Simulation summary

Mg2SnO4 in C2/m by GGA-PBEsol -> cell volume per atom 11 A^3/atom
tantalum nickel germanide (TaNiGe) in P-62m, #189 by TPSS -> reflectivity at 589 nm 51.11 %, optical constant n at 589 nm 4.101, extinction coefficient κ (λ = 589 nm) 2.744, optical constant n at 193 nm 2.375, extinction coefficient κ (λ = 193 nm) 2.266
InTlB₂O₆ in R-3, #148, -3% (11-20) biaxial strain by DFT-LDA -> harmonic average of the effective mass of holes over crystal directions 1.236 mₑ, ΔE vs. the undeformed cell 14.89 meV atom⁻¹, avg. in-plane stress (+ = tension) -7.610 GPa
manganese cobalt silicide (Mn₅Co₆Si) in Immm, #71 by GGA-PBEsol -> E_f -0.1 eV atom⁻¹
ZrTeSe in P1, P1 order with 54% unlike pairs by BLYP (remark: doubtful: it includes the strain energy of another functional's geometry) -> E_f -0.8 eV atom⁻¹
CrP (chromium monophosphide) in Cmcm, #63 by PET-OMat-S (machine-learned potential) -> cell volume per atom 12 A^3/atom; vs lab value: CrP (Pnma): volume = 12.47 Å³/atom (diffraction)
GaGeS₃ in P-31m, #162 by rev-vdW-DF2 -> minimum optical phonon frequency ω_min at the Γ point (imaginary modes negative) 74.29 cm⁻¹
CaPb2Te3 in Immm, -1% uniaxial strain along [010] by BLYP -> harmonic average of the effective mass of holes over crystal directions 0.178 mₑ
Co-Ru compound Co₃Ru₂ in P4/mmm, #123 by BEEF-vdW (remark: doubtful) -> cell volume per atom 12 A^3/atom
Ni-Sn compound Ni₃Sn₄ in C2/m, #12, +1.5% shear, axes [001] and [010] by HSE -> D(E) averaged from about 0.2 eV below to about 0.2 eV above EF 0.310 states/eV per atom
BaHgCu2P2 in P-3m1 by GGA-PBEsol -> D(E) averaged from about 0.2 eV below to about 0.2 eV above EF 0.231 states/eV per atom
zirconium titanium selenide (ZrTi₄Se₁₀) in P-3m1, #164, pressure: 3 GPa by DFT-LDA -> D(E) averaged from about 0.4 eV below to about 0.4 eV above EF 0.376 states/eV per atom
YRu2Hg3 in P6/mmm by HSE -> D(E) averaged from about 0.2 eV below to about 0.2 eV above EF 0.496 states/eV per atom, electron spin polarization in an energy window around EF -22.32 %, largest on-site spin moment 1.692 μ_B
NaSnCl₃ (sodium trichlorostannate) in Pm, #6, fixed CuSnCl₃ cell by HSE -> calculated band gap Eg 3.9 eV
TaSn4S7Se3 in P3m1 by SCAN -> D(E) averaged from about 0.4 eV below to about 0.4 eV above EF 0.178 states/eV per atom
lead tin selenide (PbSn₂Se₃) in Immm, #71, +2.25% (001) biaxial strain by PET-OMat-S (machine-learned potential) -> ΔE vs. the undeformed cell 6.907 meV atom⁻¹, avg. in-plane stress (+ = tension) 1.675 GPa